Simulation summary

According to GW (G0W0@PBE), In2GaAlO6 [P-6m2] (+2.25% uniaxial strain along [0001]) has a theoretical Eg (direct) of 3.624 eV.
At the r²SCAN level, RuCo4Si10 [C2/m] (at 8 GPa) shows a density of states N(E) averaged over approximately EF ± 0.4 eV of 0.258 states/eV per atom.
At the GGA-PBEsol level, MoWAl2N4 [P3m1] (+1.5% uniaxial strain along [0001]) shows a volume of 11.1 Å^3/atom.
At the GGA-PBEsol level, GaAlN2 [P3m1] shows a unit cell dimension a of 3.146 Å, a c-axis length of 20.37 Å, a density of 4.743 g/cm^3 and a nearest-neighbor distance averaged over all atoms of 1.910 Å.
At the GGA-PBE level, HfSi3O8 [C2] shows a density of 2.949 g/cm^3, a nearest-neighbor distance averaged over all atoms of 1.653 Å, a unit cell dimension a of 7.545 Å, a b-axis length of 7.673 Å, a c-axis length of 7.601 Å and an angle between the a and c axes of the conventional cell of 90.00 degrees.
According to GFN1-xTB (tight binding), SnSi2Ge3 [P3m1] has a volume of 24.6 Å^3/atom.
At the PW91 level, K2TaNbO6 [R3m] (+1.5% biaxial strain in the (0001) plane) shows a directionally averaged hole effective mass (harmonic mean) of 1.611 m_e, an energy relative to the unstrained structure of 5.106 meV atom⁻¹ and an average in-plane normal stress (+ tensile, − compressive) of 3.961 GPa.
At the GGA-PBEsol level, LiInTe2 [P3m1] (+0.75% biaxial strain in the (0001) plane) shows a strain component in the direction normal to (0001) of -0.552 %.
At the LDA level, Ni8Ge3Si5 [Pm] (-2.25% biaxial strain in the (001) plane) shows a density of states N(E) averaged over approximately EF ± 0.4 eV of 0.306 states/eV per atom.
At the GGA-PBEsol level, Al3V3N8 [Pm] (+0.5% biaxial strain in the (100) plane) shows a volume of 11.8 Å^3/atom.
According to GGA-PBE, CuAu-ordered Ga2PAs has a Voigt–Reuss–Hill shear modulus of 45.93 GPa, a polycrystalline Young's modulus (Hill) of 112.7 GPa, an elastic stiffness c11 of 138.1 GPa, an elastic stiffness c12 of 21.19 GPa and an elastic stiffness c13 of 46.67 GPa.
At the PET-OMAD-S (machine-learned potential) level, TaNb2C3 [Immm] (-2% biaxial strain in the (001) plane) shows a volume of 10.7 Å^3/atom.
According to GGA-PBE, RbHgCl3 [Pm-3m] has a volume of 30.8 Å^3/atom.
According to GGA-PBE, a sheet of MoS2 (+1.5% uniaxial strain in its plane, at right angles to a shortest lattice vector, other dimensions held) has a conduction band minimum below the vacuum level of 4.36 eV.
At the PW91 level, BaTiS3 [P3m1] (remark: doubtful: it includes the strain energy of another functional's geometry) shows a heat of formation of -1.37 eV/atom.
According to r2SCAN0, RbMg4LaAs4 [P2/m] has a theoretical band gap Eg of 2.43 eV.
At the GGA-PBE level, In5PAs2Sb2 [R3m] (+1% biaxial strain in the (0001) plane) shows an energy relative to the unstrained structure of 1.751 meV atom⁻¹ and an average in-plane normal stress (+ tensile, − compressive) of 0.883 GPa.
At the PBE+D3(BJ) level, CdSnO2 [P4mm] shows a volume of 16.8 Å^3/atom.
At the MACE-MPA-0 (machine-learned potential) level, NiAl3 [I4/mmm] shows a volume of 13.9 Å^3/atom.
At the r²SCAN level, GaAl4PAs4 [R3m] (+2% biaxial strain in the (0001) plane, other dimensions held) shows a total (electronic + ionic) dielectric constant of 11.0.
According to GGA-PBE, bcc Pt (remark: doubtful: it includes the strain energy of another functional's geometry) has an energy relative to fcc of 120.6 meV atom⁻¹.
According to LDA, bcc W has a volume of 15.4 Å^3/atom. When it is measured, the volume is 15.85 Å³/atom (diffraction).
At the GGA-PBEsol level, Li3Pd [I4/mmm] (remark: doubtful) shows a mean carrier speed at the Fermi energy of 6.922 10⁵ m/s.
At the LDA level, KCoO2 [Cmme] (+3% biaxial strain in the (001) plane, other dimensions held) shows a largest on-site spin moment of 2.245 Bohr magnetons, an energy relative to the unstrained structure of 17.73 meV atom⁻¹ and an average in-plane normal stress (+ tensile, − compressive) of 6.720 GPa.
At the revTPSS level, IrRhCo2 [R-3m] (remark: doubtful: it includes the strain energy of another functional's geometry) shows a heat of formation of 0.08 eV/atom.
According to SevenNet-0 (machine-learned potential), In2Ga2P3As [R3m] has a volume of 24.3 Å^3/atom.
According to r²SCAN, VAsCl [P3m1] (+3% biaxial strain in the (0001) plane) has a density of states N(E) averaged over approximately EF ± 0.2 eV of 0.533 states/eV per atom, a spin polarization near the Fermi level of 48.29 % and a largest on-site spin moment of 1.095 Bohr magnetons.
According to GGA-PBEsol, HfSn2O6 [I4/mmm] has a Voigt–Reuss–Hill shear modulus of 69.17 GPa, a polycrystalline Young's modulus (Hill) of 188.5 GPa, an elastic stiffness c11 of 331.4 GPa, an elastic stiffness c12 of 275.5 GPa and an elastic stiffness c13 of 77.48 GPa.
At the GGA-PBE level, fcc Fe (remark: not the ground state; doubtful) shows an energy with respect to the hexagonal close-packed structure of 58.61 meV atom⁻¹.
At the r²SCAN level, LiRhSc2 [Fm-3m] shows a B0 of 90 GPa.
According to HSE06, GaAl2NP2 [I-4m2] (on the lattice of InAl2NP2) has a theoretical Eg (direct) of 1.050 eV.
At the GW (G0W0@PBE) level, RbYS2 [R-3m] (+2% biaxial strain in the (11-20) plane, other dimensions held) shows a theoretical band gap Eg of 3.89 eV. As measured, RbYS2 (R-3m) has a band gap of 4.04 eV (doped, band edge in photoluminescence excitation).